ordered FeSi0.75Ge0.25 (space group Im-3m) was studied in hybrid DFT (HSE06) (remark: doubtful), where its DOS within ~0.4 eV of E_F equals 0.071 states/eV per atom.

WPtCuZn (space group F-43m) was studied in PET-OMAD-S (machine-learned potential) (remark: without LO-TO splitting), where its highest optical phonon frequency at Γ equals 180 1/cm.

Ca2Al2S5 (space group Ima2) was studied in DFT-PBEsol, where its static dielectric constant ε_0 equals 14.0.

Within rVV10, WHf3Se8 (space group P-6m2) (remark: without LO-TO splitting) is found to have a highest optical phonon frequency at Γ of 244 1/cm.

SrGeP2 (space group I-42d) was studied in SevenNet-0+D3(BJ) (machine-learned potential) (remark: doubtful: it relaxed to a cell whose proportions differ from the given one's by over 8%; without LO-TO splitting), where its highest optical phonon frequency at Γ equals 327 1/cm.

CoV (space group Pm-3m) was studied in optB88-vdW+SOC, where its computed E_gap equals 0.00 eV.

Within MS1, HfAuCuIn (space group F-43m) is found to have an atomic volume of 17.4 A^3/atom.

Within OFR2, hexagonal close-packed Ba (starting from the Cmcm structure) is found to have an atomic volume of 62.0 A^3/atom. As measured, Ba (Im-3m) has a volume of 63.44 Å³/atom (300 K, diffraction).

Within RS-DDH, MgTa2O6 (space group P42/mnm) (+3% biaxial strain in the (001) plane, other dimensions held) is found to have a computed minimum vertical band gap of 4.721 eV. Experiment gives unstrained MgTa2O6 (P42/mnm) a band gap of 4.28 eV (absorption edge in optical transmission).

Within DFT (r2SCAN), RhPt5 (space group Cmmm) ((010) plane strained biaxially by -1.5%) is found to have a DOS within ~0.2 eV of E_F of 1.754 states/eV per atom, an energy difference ΔE with respect to the unstrained lattice of 6.390 meV/atom and an average in-plane stress (tensile positive) of -4.874 GPa.

Within DFT (r2SCAN), RbCdClBr2 (space group P2_1/m) is found to have a minimum optical phonon frequency ω_min at the Γ point (imaginary modes negative) of 38.70 1/cm, an orientationally averaged electronic relative permittivity ε_r,∞ of 3.037 and a mean long-wavelength refractive index of 1.743.

MgCu2In2S5 (space group Cm) was studied in hybrid DFT (HSE06), where its atomic volume equals 21.8 A^3/atom.